First-principles data

Task: estimate the rev-vdW-DF2 result for SnGeO2 [Aem2].
Answer: atomic volume 16.6 Å3/atom

As measured, Rb2S (Fm-3m) has a formation enthalpy of -348.3 kJ/mol, or -1.203 eV/atom (298 K).
Task: estimate the PET-OMAD-S (machine-learned potential) result for antifluorite Rb2S [Fm-3m].
Answer: heat of formation -1.04 eV per atom

Q: What does PBE give for Fe₂OS [R3̄m] (remark: not the ground state)?
A: The electronic DOS in a window of about ±0.2 eV centered on the Fermi energy is 1.035 states/eV per atom, the average band velocity magnitude at E_F is 2.269 10⁵ m/s, the spin polarization around the Fermi energy is -40.11 % and the largest on-site spin moment is 2.928 μ_B.

In the lab, unstrained HfN (Fm-3m) shows a volume of 11.53 Å³/atom (diffraction).
Q: What does MACE-MPA-0 (machine-learned potential) give for rock-salt HfN (+3% equibiaxial strain in (001))?
A: The atomic volume is 12.1 Å3/atom.

Experiment gives unstrained NiO (Fm-3m) a volume of 9.12 Å³/atom (diffraction).
Q: What does MACE-MPA-0 (machine-learned potential) give for NiO [Fm-3m] (+1% biaxial strain in the (001) plane) (remark: not the ground state)?
A: The atomic volume is 9.7 Å3/atom.

Task: estimate the PBE result for CdZnTe2 [P3m1].
Answer: calculated minimum direct energy gap 0.612 eV

Q: What does PET-OMat-S (machine-learned potential) give for Ag₃InO₂ [Cmce] (ε_biax = -1.5% in the (100) plane, all other strains zero) (remark: doubtful: it relaxed to a cell whose proportions differ from the given one's by over 8%)?
A: The strain energy is 3.463 meV atom⁻¹ and the mean in-plane stress (negative in compression) is -1.882 GPa.

Q: What does PET-OMat-S (machine-learned potential) give for CdMnSe2 [C2/m] (-0.5% biaxial strain in the (010) plane)?
A: The atomic volume is 22.0 Å3/atom.

Task: estimate the PBE0@PBE result for a 2D sheet of As₂Te₃ (biaxial in-plane strain ε = +1.6%).
Answer: CBM depth below vacuum 3.91 eV

Q: What does LDA give for Nb₅HfN₆ [P6̄m2] (-1.2% axial strain in the [112̄0] direction)?
A: The electronic DOS in a window of about ±0.4 eV centered on the Fermi energy is 0.237 states/eV per atom.

In experiments on Al2O3 (Pna21), a = 4.844, b = 8.33, c = 8.955 Å (diffraction, on the paper's own axes). In experiments on unstrained Al2O3 (κ, Pna21), the density is 3.72 g/cm³.
Q: What does r²SCAN give for kappa-Al₂O₃ (+1.2% equibiaxial strain in (010))?
A: The unit cell dimension a is 4.892 angstrom, the length of lattice vector b is 8.231 angstrom, the length of lattice vector c is 9.039 angstrom, the theoretical density is 3.722 g cm⁻³, the mean NN distance is 1.802 angstrom and the shortest Al nearest-neighbour distance is 1.749 angstrom.

In experiments on unstrained Pt (Fm-3m), the volume is 15.09 Å³/atom (diffraction).
Q: What does rev-vdW-DF2 give for fcc Pt (-1% equibiaxial strain in (001))?
A: The atomic volume is 15.4 Å3/atom.

Experimentally, Sn (Fd-3m) has a volume of 34.19 Å³/atom (diffraction).
Q: What does GFN1-xTB (tight binding) give for alpha-Sn?
A: The atomic volume is 34.4 Å3/atom.

Q: What does PET-OMAD-S (machine-learned potential) give for In3GaP2As2 [R3m]?
A: The heat of formation is -0.22 eV per atom.

Q: What does rev-vdW-DF2 give for LiP2VSe6 [C2]?
A: The average nearest-neighbor distance at the 6-coordinate Li site is 2.748 angstrom.

Task: estimate the PBE result for AlInAsN [Pmm2].
Answer: unit cell dimension a 3.296 angstrom, length of lattice vector b 4.042 angstrom, length of lattice vector c 5.641 angstrom, theoretical density 5.099 g cm⁻³, mean NN distance 2.145 angstrom and shortest Al nearest-neighbour distance 1.905 angstrom